formula & space group & case & theory & remark & result & measured \\
\hline
Tl$_2$Hg$_2$ZnS$_4$ & No. 72 & - & r2SCAN+rVV10 & - & net moment 0.0 μB/atom & - \\
CuAsTe & No. 15 & temperature: 600, bands: hse06, carriers: electrons, doping: 19 & r2SCAN's bands fitted to HSE06's (with spin-orbit coupling) & - & band gap of the bands used, in HSE06 with spin-orbit coupling 0.43 eV & - \\
GeSi$_3$C$_4$ & No. 121 & - & DD-r2SCANH with spin-orbit coupling & - & calculated band gap 2.7 eV & - \\
cobalt gallate (CoGa$_2$O$_4$) & No. 227 & temperature: 300 & Boltzmann equation in the hybrid HSE06 & without scattering by spins & mean lattice thermal conductivity at 300 K by the Boltzmann equation in HSE06 24.45 W/(m K); lattice thermal conductivity in HSE06 at 300 K in the worst direction 24.5 W/(m K); ratio of the best direction's lattice thermal conductivity to the worst's at 300 K by the Boltzmann equation in HSE06 1.00 & thermal conductivity 13.4 W/(m K) (spinel, single crystal, 298 K) \\
KBC$_5$ & No. 187 & carriers: electrons & HSE06 with spin-orbit coupling where it matters, over all directions & - & mean electron mass 0.17 m_e & - \\
Ca$_4$Nd$_2$Pb$_2$CO & No. 123 & (001)-oriented surface & r²SCAN & - & surface energy 0.9 J/m2 & - \\
ScMnCo$_4$Al$_2$ & No. 123 & double counting: fixed, bands: r2scan, kelvin: 600 & r2SCAN+DMFT at 600 K with a fixed double counting, paramagnetic, with an assumed rate for phonons & - & resistivity at 600 K by DMFT 229 μΩ cm & - \\
wurtzite lithium fluoride & - & - & r²SCAN & - & largest coupling of a longitudinal thickness vibration 24.9 %; largest longitudinal piezoelectric strain coefficient 31.1 pC/N; largest longitudinal piezoelectric stress coefficient 0.98 C/m²; largest transverse coefficient e31,f of a clamped film 1.04 C/m²; largest longitudinal piezoelectric voltage coefficient 376.7 mV m/N; largest harvesting figure e31,f²/ε 19.7 GPa & - \\
BaSrBiI & R3m & temperature: 900, bands: hse06, carriers: electrons, doping: 19 & perturbation theory (r2SCAN) & - & electronic permittivity, as AMSET was given it 6.4 & - \\
SmHfZr4GeNbO16 & P2221 & - & r²SCAN & 4f moments left out & net moment 0.0 μB/atom & - \\
Ra$_2$SiO$_4$ & No. 12 & - & r²SCAN & - & bulk modulus 68 GPa & - \\
BaGa$_4$Te$_7$ & No. 31 & - & r²SCAN & - & net moment 0.0 μB/atom & - \\
As$_2$O$_2$S & No. 1 & (010)-oriented surface & r2SCAN+rVV10 & - & surface energy 0.1 J/m2 & - \\
KSnS$_2$ & No. 194 & - & r²SCAN & - & spin polarisation of the current, negative for the minority spin 0.00 %; lowest plasma frequency of any direction 1.20 eV; highest plasma frequency of any direction 3.37 eV; resistivity times mean free path 21.3 10⁻¹⁶ Ω m²; resistivity times mean free path, along the best axis 15.2 10⁻¹⁶ Ω m²; resistivity times mean free path, along the worst axis 111.9 10⁻¹⁶ Ω m² & - \\
CuPd$_3$O$_4$ & No. 58 & - & r2SCAN+rVV10 & - & volume 12 Å³/atom & - \\
ZnNiO$_2$ & No. 123 & - & r2SCAN+U & - & net moment 0.0 μB/atom & - \\
HgZnGeTe$_4$ & No. 82 & - & HSE06 & - & calculated least direct gap 1.58 eV & - \\
divanadium pentoxide (V$_2$O$_5$) & No. 9 & temperature: 900, bands: hse06, carriers: electrons, doping: 19 & AMSET without the carriers' screening of phonons (r2SCAN's bands fitted to HSE06's, with spin-orbit coupling) & - & Seebeck coefficient with 10¹⁹ electrons per cm³ at 900 K by AMSET -466 μV/K; peak power factor with electrons at 900 K by AMSET 2.3 μW/(cm K²); peak power factor with electrons at 900 K by AMSET along the best axis 4.6 μW/(cm K²); ratio of the best axis's peak power factor with electrons at 900 K by AMSET to the worst axis's at that doping 4.8; peak figure of merit with electrons at 900 K for an assumed lattice 0.19 & - \\
Bi$_2$HfO$_4$S & No. 7 & - & r2SCAN+rVV10, averaged at 300 K & - & mean hole mass 1.26 mₑ & - \\
Ni2SiO4 & Fd-3m & temperature: 300, grain: 20 & HSE06 & - & share of the heat-carrying phonons' scattering that is by four-phonon collisions at 300 K by the Boltzmann equation in HSE06 3.0 %; free path beyond which half of the heat is carried at 300 K by the Boltzmann equation in HSE06 115.3 nm & - \\
Zr8Os & R-3 & no spin & r²SCAN & - & density 7.71 g/cm³; cohesive energy 6.07 eV/atom; states at Fermi level 1.247 per eV per atom & - \\
mercury(II) selenide (HgSe) & No. 62 & - & r2SCAN+rVV10 & - & volume 27 Å³/atom & HgSe (F-43m): volume 28.15 Å³/atom (diffraction) \\
K$_2$MgTe$_2$ & No. 36 & - & r2SCAN, of the electrons alone, at long wavelengths & - & birefringence 0.079; refractive index 2.037 & - \\
dititanium carbide (Ti$_2$C) & No. 227 & - & r²SCAN & - & shear modulus 81 GPa; Young's modulus 206 GPa & - \\